formula  symmetry  system  theory  remark  result  observed
monoclinic HfSSe  P2/m, No. 10  two-dimensional structure, 2 layers thick  LDA  -  hole mass (harmonic mean over directions) 0.176 m_e  -
trigonal Hf3SnSe8  P-3m1, No. 164  two-dimensional structure, 2 layers thick  LDA  -  cleavage energy 0.3 J/m2  -
monoclinic NbAs2(100) slab  C2/m, No. 12  12.3 Å thick film  PET-OMat-S+D3(BJ) (machine-learned potential)  -  surface energy 1.7 J/m2  -
InP  -  film with its surfaces parallel to the (110) planes, film thickness ~8 Å  LDA  -  ionization potential 5.4 eV  -
CdI2-type FeBr2  -  two-dimensional structure, 1L  LDA  -  density of states within about 0.2 eV of the Fermi level 1.249 states/eV per atom; spin polarisation near the Fermi level -100 %; largest spin moment on one atom 3.331 μB  -
KAgO2  P21/c  (010) surface, 3.7 Å film  GGA-PBEsol  -  surface energy 0.1 J/m2  -
tetragonal Zr2TiN3  I4/mmm, No. 139  -  r²SCAN  -  calculated band gap 0.0 eV  -
TaIrO4  Pmn21  -  r²SCAN  -  lattice constant a 3.118 Å; lattice constant b 9.258 Å; lattice constant c 4.708 Å  -
Pt2Pd2Al3Zn  Fmm2  -  SevenNet-0 (machine-learned potential)  doubtful  shear modulus (Hill average) 16.24 GPa; Young's modulus (Hill average) 47.10 GPa; highest zone-centre vibration of the computed cell 312.7 cm⁻¹; energy of mixing from PtPdZn2 and PtPdAl2 in the Pmmm structure -21.38 meV/atom; Poisson's ratio (Hill average) 0.450; longitudinal speed of sound in a polycrystal 4.132 km/s  -
trigonal ordered Mg0.5Cd0.5  P3m1, No. 156  neutral vacancy on the cadmium sublattice (site 3 of 3), calculated in a cell of 24 atoms  PW91  -  density of states within about 0.4 eV of the Fermi level 0.395 states/eV per atom  -
YSc2N3  I4/mmm  (110) surface, 6.9 Å film  GGA-PBEsol  -  electron affinity 3.2 eV  -
cubic La3YAl4O12  Im-3m, No. 229  -  GGA-PBEsol  -  volume 11 Å³/atom  -
cubic ordered AgBr0.25Cl0.75  Pm-3m, No. 221  -  RPBE  doubtful: it includes the strain energy of another functional's geometry  energy of mixing from AgBr and AgCl in the Fm-3m structure 2.287 meV/atom  -
SnGeSe4  P2/m  sheet, 4 layers  PBE+D3(BJ)  -  electron affinity 5.6 eV  -
HfZr3N4  Pm-3m  -  GGA-PBE  -  density 8.745 g/cm³; mean distance to the nearest neighbour 2.293 Å; lattice constant a 4.587 Å; mean distance from Hf to its 6 nearest neighbours 2.293 Å; mean distance from Zr to its 6 nearest neighbours 2.293 Å  -
tetragonal HfC  I4/mmm, No. 139  -0.8% biaxial strain in the (001) plane  revPBE  -  density of states within about 0.4 eV of the Fermi level 0.138 states/eV per atom  -
orthorhombic ordered TlSe0.5S0.5  Ima2, No. 46  -  GGA-PBEsol  -  calculated band gap 0.0 eV  -
rocksalt BaSe  -  -  GGA-PBEsol  -  volume 35 Å³/atom  volume = 35.94 Å³/atom (diffraction)
ZrSiTe  P4/nmm  Se substituting for Te, 1 in 16  SevenNet-0+D3(BJ) (machine-learned potential)  -  substitution energy -0.8 eV  -
InGaSeS  -  sheet  r²SCAN  doubtful  hole mass (harmonic mean over directions) 3.202 m_e  -
MgSn2O5  Cmcm  -  PBE+D3(BJ)  -  calculated band gap 1.9 eV  -
SrLa  -  film with its surfaces parallel to the (11-20) planes, ≈12 Å thick, Sr → Ba substitution at the outermost Sr sites  revPBE  -  density of states within about 0.2 eV of the Fermi level 1.942 states/eV per atom  -
Co2NiCu3  P-3m1  -  GGA-PBE  -  density of states within about 0.4 eV of the Fermi level 0.870 states/eV per atom; spin polarisation near the Fermi level -61.09 %; largest spin moment on one atom 1.652 μB  -
marcasite RuP2  -  substitutional manganese impurity at the ruthenium site, 1 out of 8  HSEsol  -  calculated widest gap near the Fermi level 0.746 eV; calculated gap between filled and empty levels 0.746 eV; net spin moment of the cell 1 μB; largest spin moment on one atom 1.388 μB  undoped RuP2 (Pnnm): optical gap = 0.8 eV (298 K)
monoclinic W2Mo2Te5SSe2  Cm, No. 8  neutral fluorine in an interstitial position, 24-atom cell, chemical potentials of the pure elements  r²SCAN  doubtful: it includes the strain energy of another functional's geometry  formation energy -1.4 eV  -
B1 ScSb(110) slab  -  10.2 Å thick film  LDA  -  surface energy 1.3 J/m2  -
Pt2STe  R3m  sheet, 4 layers  PBE+D3(BJ)  -  mean distance to the nearest neighbour 2.467 Å; height between the outermost atoms 23.21 Å; mean spacing of the layers 6.426 Å  -
monoclinic In2AlGaO6  Pm, No. 6  -  HSE06+D3(BJ)-ATM  doubtful: it includes the strain energy of another functional's geometry  energy of mixing from InAlO3 and InGaO3 in the R3m structure 0.184 meV/atom  -
BiIn2SbTe6  Cm  sheet, 2 layers  PBE+D3(BJ)  doubtful  work function 5.1 eV  -
monoclinic ordered Bi2Se1.5Te1.5  Cm, No. 8  -  LDA  -  calculated widest gap near the Fermi level 0.201 eV; calculated gap between filled and empty levels 0.201 eV  -
CdMg4SeTe4  R-3m  -  GGA-PBEsol  -  lattice constant a 4.128 Å; lattice constant c 50.69 Å  -
wurtzite AlN  P6_3mc, No. 186  neutral vacancy on the nitrogen sublattice, (0001) biaxial strain ε = +2.4%, 48-atom cell, N-rich limit  r²SCAN  doubtful: it includes the strain energy of another functional's geometry  formation energy 6.7 eV  -